Simulation summary

## trigonal Ba$_{3}$ScFe$_{2}$O$_{9}$ (space group #164)
GGA-PBEsol results
N(E) within ~0.4 eV of E$_{F}$: 0.320 states/eV per atom
DOS spin polarization near E$_{F}$: -34.91 %
maximum site-projected spin moment: 2.022 Bohr magnetons

## rhombohedral Ta$_{4}$TiC$_{5}$ (space group #166), Hf substituting for Ta (site 2 of 2), 1 in 16
GGA-PBEsol results
ΔE$_{sub}$: -0.79 eV

## rhombohedral Ca$_{4}$IrO$_{6}$ (space group #167), Al substituting for Ir, 1 in 4
HSE results
M$_{tot}$ per cell: 4 Bohr magnetons

## trigonal HfNbInC (space group #164)
SevenNet-0 (machine-learned potential) results
formation energy from the elements: -0.60 eV/atom

## hexagonal Ba$_{3}$Sr$_{3}$Ca (space group #176), (0001) surface plane, 13.7 Å film
r²SCAN results
surface energy γ: 0.36 J m-2

## monoclinic AuAg$_{3}$ (space group #12)
HSE results
remark: doubtful: it includes the strain energy of another functional's geometry
formation energy from the elements: -0.04 eV/atom

## La3CuO6, (110) film, about 10 Å thick (on the ordered crystal's own axes), with Se for the outermost O
HSEsol results
ionization energy: 6.22 eV

## rhombohedral Ta$_{2}$Mo$_{5}$ (space group #166), (10$\bar{1}$1) surface plane, 3.8 Å film
EAM (force field) results
surface energy γ: 2.72 J m-2

## chalcopyrite-type ZnSnP$_{2}$, Y substituting for Sn, 1 in 8
rev-vdW-DF2 results
theoretical widest band gap in the vicinity of the Fermi level: 0.726 eV
theoretical electronic gap between occupied and empty levels: 0.000 eV
lab value: undoped ZnSnP2 (I-42d): band gap = 1.66 eV (298 K, direct)

## tetragonal Sn$_{2}$TiO$_{4}$ (space group #135)
LDA results
theoretical widest band gap in the vicinity of the Fermi level: 0.918 eV
theoretical electronic gap between occupied and empty levels: 0.918 eV
lab value: optical gap = 1.5 eV (roughly, the onset of the photovoltage, at an unstated temperature, by surface photovoltage spectroscopy, on a powder)

## tetragonal HfNb$_{2}$N (space group #129), (100) surface plane, 9.7 Å film
HSE results
theoretical band gap: 0.00 eV

## rhombohedral Ba$_{2}$Pd$_{6}$AuB (space group #166)
rMS-RPBEl results
N(E) within ~0.4 eV of E$_{F}$: 0.266 states/eV per atom

## NiCu, film, in (001) orientation,, about 12 Å thick, with Ru for the outermost Cu
r²SCAN results
E$_{vac}$ − E$_{F}$: 4.89 eV

## tetragonal ZrNiSi (space group #139)
SevenNet-l3i5 (machine-learned potential) results
cell volume per atom: 15.2 Å^3/atom

## tetragonal Ca$_{5}$Mg$_{4}$Y (space group #123)
HSE results
N(E) within ~0.4 eV of E$_{F}$: 0.871 states/eV per atom

## tetragonal Rb$_{2}$K$_{2}$OBr$_{2}$ (space group #139), (100) surface plane, 10.3 Å film
MVS results
conduction band minimum below the vacuum level: 0.78 eV

## Pb2ScTaO6 (space group Pmm2), Cl substituting for O (site 3 of 5), 8.33% Cl
PBE0 results
theoretical electronic gap between occupied and empty levels: 0.000 eV

## monoclinic Cs$_{2}$MnCl$_{4}$ (space group #12), Bi substituting for Mn, 1 in 4
PBEsol+DMFT results
largest paramagnetic-state d-shell local moment at long times: 4.876 Bohr magnetons
highest instantaneous on-site magnetic moment of the d electrons: 4.888 Bohr magnetons

## monoclinic CsAsH (space group #12), (010) surface plane, 11.3 Å film
LDA results
ionization energy: 2.20 eV

## monoclinic Li$_{2}$MgZrSe$_{2}$S$_{2}$ (space group #10)
GGA-PBEsol results
calculated density: 3.894 g/cc
mean nearest-neighbor separation: 2.580 Å
cell length a: 6.458 Å
lattice parameter b: 3.766 Å
cell parameter along the c axis: 6.519 Å
lattice angle β of the conventional cell: 109.0 °

## Y3NiCu2Al3 (space group P31m), neutral Cu interstitial, 27-atom cell, from the pure elements
r²SCAN+SOC results
remark: doubtful: it includes the strain energy of another functional's geometry
defect formation energy: 1.46 eV

## PbGe3STe2Se (space group Cm)
HISS results
theoretical band gap: 0.86 eV

## monoclinic SrTeO$_{4}$ (space group #15), (001) surface plane, 6.2 Å film
HSE03 results
theoretical band gap: 2.58 eV

## RuAgCu2 (space group P3m1)
r²SCAN results
remark: doubtful
elastic stiffness c44: 41.65 GPa
ν (Hill average): 0.341
speed of sound (longitudinal, polycrystalline): 4.865 km s⁻¹
aggregate shear-wave velocity V$_{S}$: 2.392 km s⁻¹
θ$_{D}$ from elastic constants: 334.2 K